Computed values

| formula | space group | system | method | remark | result | observed |
|---|---|---|---|---|---|---|
| MoGeSi | No. 107 | - | DFT (PBE) | - | average DOS within approximately ±0.2 eV of the Fermi level 0.119 states/eV per atom | - |
| ordered Sb$_2$S$_{1.5}$Te$_{1.5}$ | No. 12 | - | DFT (PBE) | - | smallest interatomic separation 2.662 Å | - |
| 4Hc-TaSe2 | P63mc | - | PBE+D3(BJ) | - | formation energy from the elements -0.81 eV/atom | - |
| Ge$_3$CSi$_{16}$ | No. 1 | - | GFN1-xTB (tight binding) | - | harmonic mean of the directional hole effective masses 0.342 mₑ; excess enthalpy over a mechanical mixture of Cm GeSi$_4$ and Cm CSi$_4$ 5.596 meV atom⁻¹ | - |
| W$_2$MoSi$_6$ | No. 21 | neutral W monovacancy (V$_{\mathrm{W}}$), cell size N$_{atoms}$ = 36 | r2SCAN meta-GGA | - | avg. 1NN radial relaxation around the defect (+ outward, − inward) -0.077 Å; maximum change in position of a host atom 0.125 Å | - |
| Co$_3$Ge$_2$ | No. 187 | (11$\bar{2}$0)-oriented surface, 5.9 Å slab | DFT (PBE) | - | average DOS within approximately ±0.2 eV of the Fermi level 1.085 states/eV per atom; near-E$_F$ spin polarization -49.25 %; maximum atom-resolved spin moment 1.130 μ_B | - |
| BeSnP$_2$ | No. 122 | - | DFT (PBEsol) | - | volume per atom 19.5 Å^3/atom | - |
| InBP$_2$ | - | slab cut parallel to the (11$\bar{2}$0) plane, about 7 Å thick, orientation given in the ordered crystal's axes, with antimony in place of the outermost phosphorus | DFT (PBE) | - | average nearest-neighbour interatomic distance 2.158 Å; geometric thickness (center to center of the outermost atoms) 7.301 Å; d$_{NN}$ between a substituted site and the rest of the film 2.275 Å | - |
| Ag | Fm-3m | (111) surface, 12.0 Å film | DFT (PBE) | - | work function φ 4.49 eV | work function = 4.5 eV (single crystal, (111) face, 298 K, UPS secondary electron cutoff) |
| B20 MnSi | - | - | DFT (PBEsol) | - | cell parameter a 4.483 Å; theoretical density 6.119 g cm⁻³; average nearest-neighbour interatomic distance 2.267 Å; smallest interatomic separation 2.267 Å | a = 4.557 Å (cubic), density = 5.815 g/cm³ (FeSi type) |
| AgTe$_3$ | No. 229 | - | DFT (PBE) | doubtful: it includes the strain energy of another functional's geometry | formation energy from the elements 0.00 eV/atom | - |
| KMgBi | No. 129 | (1 0 0)-oriented surface, 12.2 Å slab | HSE06@PBE | - | calculated E$_g$ (direct) 0.897 eV | bulk KMgBi (P4/nmm): band gap = 0.02 eV (single crystal, 5.2 K, scanning tunnelling spectroscopy) |